Computed values

formula  space group  system  measured  theory  remark  result
GeIn2N4Zn  #121  at 300 kelvin  -  r2SCAN  -  wavenumber below which modes carry 50% of the heat in a polycrystal with 100 nm grains 94 cm-1; wavenumber below which modes carry 90% of the heat in a polycrystal with 100 nm grains 167 cm-1
Cu2KO4Y  #123  at 600 kelvin  -  r2SCAN  -  median MFP of heat-carrying phonons 7.9 nm; median phonon group velocity (heat-carrying modes) 3.6 km s⁻¹; median heat-carrier lifetime 2.5 ps
AsLa3S6  #36  hole carriers  -  HSE06 + spin-orbit coupling  -  peak relaxation-time-normalized power factor at 300 K 11 ×10¹⁰ W/(m K² s); peak relaxation-time-normalized power factor at 600 K 16 ×10¹⁰ W/(m K² s); peak relaxation-time-normalized power factor at 900 K 16 ×10¹⁰ W/(m K² s)
monoclinic wolframite-type CuO4W  -  -  CuO4W (P-1): electronic permittivity 4.5 (along c, fit to index dispersion from interference fringes)  HSE06  -  optical permittivity ε_opt 5.00; refraction index 2.24; optical birefringence 0.062; sub-bandgap reflectance 0.146; electronic dipole polarizability 8.89 Å³ per formula unit
FeO8SbSr4  #65  -  -  r2SCAN+U  -  nearest-neighbour bond length d(Sb–O) 1.96 Å; nearest-neighbour bond length d(Fe–O) 2.01 Å; nearest-neighbour bond length d(Sr–O) 2.42 Å
Hf2S3Se3  #6  -  -  r2SCAN  -  powder d_eff 32.2 pm/V; largest nonlinear optical coefficient d with fundamental and second harmonic polarised in the same direction 76.4 pm/V; Miller's delta 0.108 pm/V
CaF8Y2  #42  hole carriers  -  r2SCAN + spin-orbit coupling  The holes are so heavy that they may hop rather than move in bands, which the calculation assumes  peak relaxation-time-normalized power factor at 300 K 4.8 ×10¹⁰ W/(m K² s); peak relaxation-time-normalized power factor at 600 K 4.5 ×10¹⁰ W/(m K² s); peak relaxation-time-normalized power factor at 900 K 5.4 ×10¹⁰ W/(m K² s)
ErS2Tl  #166  -  -  r2SCAN+rVV10  -  298 K rms displacement ⟨u_c²⟩^(1/2) of thallium atoms 0.157 Å; Tl RMS displacement ⊥ c at 298 K 0.142 Å; 298 K rms displacement ⟨u_c²⟩^(1/2) of erbium atoms 0.097 Å; Er RMS displacement ⊥ c at 298 K 0.081 Å; 298 K rms displacement ⟨u_c²⟩^(1/2) of sulfur atoms 0.095 Å; S RMS displacement ⊥ c at 298 K 0.091 Å